Computed values

derived from a Pourbaix diagram (r2SCAN, with tabulated energies of ions and oxides) gives TlMo6Se8 in R-3 a maximum Pourbaix decomposition energy per Mo atom at pH 0 from −0.2 to 0.2 V of 0.65 eV.

r2SCAN meta-GGA gives monoclinic PtRhF8 in C2, no. 5 a mean atomic volume of 12.7 A^3/atom.

r2SCAN meta-GGA predicts that hexagonal YFeCo4 in P-6m2, no. 187 has a net spin moment of 1.50 μ_B/atom.

HSE06 hybrid DFT gives Ra2BiTaO6 in C2 a net spin moment of 0.00 μ_B/atom.